Computed values

crystal & space group & system & method & remark & result & measured \\
\hline
HgNa$_2$S$_2$ & #139 & - & BEEF-vdW & - & ΔE$_f$ -0.80 eV per atom & - \\
ZnMgO$_2$ & #115 & - & HLE17 & - & calculated minimum vertical band gap 3.243 eV & ZnMgO2 (alloy, P63mc): band gap 4.5 eV (film) \\
Al$_4$PtSi & #123 & - & r²SCAN+rVV10 & - & DOS within ~0.2 eV of E$_F$ 0.244 states/eV per atom & - \\
Al$_4$InN$_2$As$_3$ & #160 & in the unit cell of InAl$_4$N$_2$P$_3$ & HSEsol & - & calculated E$_g$ 0.00 eV & - \\
In$_3$NaP$_2$Te$_2$ & #115 & - & hybrid DFT (HSE06) & - & average volume per atom 31.3 Å^3/atom & - \\
Y$_4$SrBaO$_8$ & #216 & - & hybrid DFT (HSE06) & - & Γ-point frequency of the computational cell's topmost phonon branch 573.5 cm^-1; mixing energy relative to BaY$_2$O$_4$ and SrY$_2$O$_4$ in the Fd$\bar{3}$m structure 2.851 meV per atom & - \\
YGaH6 & R-3m & -1% biaxial strain in the (0001) plane & DFT (r2SCAN) & - & average volume per atom 8.4 Å^3/atom & - \\
AgCd2InSe4 & I-42m & - & DFT (PBEsol) & without LO-TO splitting & highest phonon wavenumber at q = 0 (without LO–TO splitting) 203 cm^-1 & - \\
NiTiSb & #129 & - & hybrid DFT (HSE06) & - & DOS within ~0.2 eV of E$_F$ 0.395 states/eV per atom; G$_{Hill}$ 45.06 GPa; E$_{VRH}$ 121.9 GPa; elastic tensor component C$_{11}$ 191.2 GPa; elastic tensor component C$_{12}$ 82.82 GPa; elastic tensor component C$_{13}$ 120.2 GPa & - \\
magnesium ditantalate & #12 & - & HISS+SOC & doubtful & electron effective mass 1.52 m_e & - \\
CsNO2 & Cm & - & DFT (PBEsol) & - & static k value 5.8 & - \\
IrV$_3$Zr$_2$ & #166 & - & rSCAN & doubtful: it includes the strain energy of another functional's geometry & ΔE$_f$ -0.48 eV per atom & - \\
PdO2 & P-3m1 & - & rev-vdW-DF2 & - & electron effective mass 0.73 m_e & - \\
AlInBaTe$_4$ & #125 & - & PET-MAD-S 1.6 (machine-learned potential) & without LO-TO splitting & highest phonon wavenumber at q = 0 (without LO–TO splitting) 321 cm^-1 & - \\
TiZr$_3$N$_4$O$_2$ & #8 & - & hybrid DFT (HSE06) & - & ΔE$_f$ -2.16 eV per atom & - \\
CdZnHfSc & #99 & in the unit cell of ScHfZnIn & r²SCAN+rVV10 & - & DOS within ~0.2 eV of E$_F$ 0.657 states/eV per atom; Fermi velocity averaged over the Fermi surface 3.662 10⁵ m/s & - \\
Sr$_2$SbSnP & #11 & - & DFT (PBEsol) & - & average volume per atom 32.4 Å^3/atom & - \\
Cr2MoRh9 & P-3m1 & - & r²SCAN-L & doubtful: it includes the strain energy of another functional's geometry & ΔE$_f$ -0.14 eV per atom & - \\
GaAg$_2$CaS$_4$ & #121 & - & DFT (PBEsol) & - & DOS within ~0.2 eV of E$_F$ 0.285 states/eV per atom; G$_{Hill}$ 19.82 GPa; E$_{VRH}$ 53.73 GPa; elastic tensor component C$_{11}$ 123.2 GPa; elastic tensor component C$_{12}$ 68.13 GPa; elastic tensor component C$_{13}$ 31.15 GPa & - \\
AcRbS$_2$ & #194 & - & DFT (r2SCAN) & - & ΔE$_f$ -2.20 eV per atom & - \\
TaBaO$_3$ & #221 & - & PET-OMAD-S (machine-learned potential) & - & G$_{Hill}$ 95.01 GPa; E$_{VRH}$ 244.7 GPa; elastic tensor component C$_{11}$ 377.8 GPa; elastic tensor component C$_{12}$ 99.60 GPa; elastic tensor component C$_{44}$ 73.30 GPa; Γ-point frequency of the computational cell's topmost phonon branch 749.7 cm^-1 & - \\
Zr$_2$GeN & #194 & - & DFT (PBEsol) & without LO-TO splitting & highest phonon wavenumber at q = 0 (without LO–TO splitting) 537 cm^-1 & - \\
MgMnC$_2$O$_6$ & #148 & - & PET-OMat-S (machine-learned potential) & - & average volume per atom 10.2 Å^3/atom & - \\
TaRhPt2 & P4/mmm & - & WC & - & DOS within ~0.2 eV of E$_F$ 0.275 states/eV per atom; Fermi velocity averaged over the Fermi surface 3.493 10⁵ m/s & - \\